Computed values

* Ni6IrZn3Ga2 (space group P-3m1): r2SCAN (remark: the magnetic order is undecided) maximum on-site magnetic moment 0.45 μB, volume magnetization μ_0M 0.18 T, magnitude of the spin polarization at the Fermi level 44 %, magnetic energy difference ΔE = E_other − E_FM (lowest-energy other order) 0.0 meV per magnetic atom
* Ta₃MnS₆ (space group No. 182), elements: metals: r²SCAN+rVV10 lowest energy change on exchanging the positions of two dissimilar atoms 2.39 eV
* Sc4InN3 (space group P63/mmc): r2SCAN compression modulus 143 GPa
* Ni₃Zr₄Ge(001) slab (space group No. 25), non-spin-polarized: PBEsol surface energy σ 1.68 J/m2
* ZnMnSnO4 (space group P4122): r2SCAN calculated direct band gap 0.40 eV
* LuRbCs₂H₆ (space group No. 38): r2SCAN enthalpy of formation -0.32 eV/atom
* TaIn₃O₇(110) slab (space group No. 20): r2SCAN surface energy σ 0.95 J/m2
* Ni3In2Al2 (space group I4/mmm): r2SCAN crystal density 7.48 g/cm3, cohesion energy 4.06 eV/atom, total density of states (TDOS) at E_F 0.406 per eV per atom
* Ta3Ir4Al2Sb3 (space group P-43m): r²SCAN+rVV10 compression modulus 194 GPa
* MnSiTe₃ (space group No. 162), elements: metals: r2SCAN lowest energy change on exchanging the positions of two dissimilar atoms 1.63 eV
* BeCO3 (space group R-3): HSE06 calculated direct band gap 7.66 eV
* La₂PbSe₄ (space group No. 122): r²SCAN+rVV10 cell volume per atom 27.0 Å³ per atom
* Sn₅Pt₃Mg(010) slab (space group No. 44): PBEsol vacuum work function 4.63 eV
* K2InCr2HfSe8 (space group C2/m): r2SCAN crystal density 4.68 g/cm3, energy relative to competing phases 33 meV/atom, cohesion energy 3.79 eV/atom, total density of states (TDOS) at E_F 0.44 per eV per atom
* PdBeSe₂ (space group No. 131): QSGW with the vertex bandgap E_g (QSGW + vertex) 1.29 eV, E_g^dir (QSGW + vertex) 1.89 eV
* WSi₂P₄ (space group No. 194): r2SCAN compression modulus 41 GPa
* Hg₁₀GeTcSe₄S₈(010) slab (space group No. 1): r²SCAN+rVV10 surface energy σ 0.20 J/m2
* In₂Hg₅S₈ (space group No. 119): r²SCAN+rVV10 compression modulus 45 GPa
* TaCu₃Se₂S₂ (space group No. 31): r2SCAN cell volume per atom 20.2 Å³ per atom
* RuZrRhYTe₂ (space group No. 160): PBEsol net spin moment 0.00 μB/atom
* Ni₂Zr₂H₅ (space group No. 38): r2SCAN cell volume per atom 8.6 Å³ per atom
* Sc5Ta3N10 (space group C2/m), (151) surface: r2SCAN surface energy σ 1.13 J/m2
* PtK₂Te₂ (space group No. 71): DD-RSH-CAM with spin-orbit coupling calculated energy band gap 1.77 eV
* CsIr3O6 (space group Cmcm), (001) surface: r2SCAN ΔE_ads of undissociated H₂ at the r²SCAN level -0.10 eV
* CoFeB₈ (space group No. 10), dilute Cu impurity: r2SCAN dissolution energy of copper 1.70 eV, enthalpy of dissolution per Cu atom at saturation 1.70 eV, lattice volume change per dissolved copper atom 2.0 Å^3, enthalpy of solution at saturation relative to that from the pure element 0.00 eV
* Th5InAs4 (space group Cmcm), (010) surface: r2SCAN ΔE_ads of undissociated H₂ at the r²SCAN level -0.16 eV
* Al₃CuLa₄O₁₂ (space group No. 14): r2SCAN cell volume per atom 11.1 Å³ per atom
* TiNdSbO₆ (space group No. 2), H at an interstitial site: a hydrogen-like model (on r²SCAN's band mass) (remark: a hydrogen-like estimate; 4f levels left out) HSE06 donor ionization energy 0.03 eV, HSE06 ionization energy of the deepest defect level, measured from the nearer band edge 0.03 eV
* Au₂La₈CsGe₂As₅Te₂ (space group No. 164): r²SCAN+rVV10 net spin moment 0.00 μB/atom
* Al₂CuAgS₄ (space group No. 82): HSE06 calculated direct band gap 3.07 eV, calculated band gap including spin-orbit coupling 3.06 eV
* Ga₆AuAg₂Li₃O₁₂ (space group No. 12): r2SCAN elastic shear modulus 62 GPa, modulus of elasticity 163 GPa
* TaSbO₄ (space group No. 52): HSE06 calculated energy band gap 4.18 eV; vs expt.: TaSbO4 (Pna21): band gap = 3.7 eV (powder, diffuse reflectance)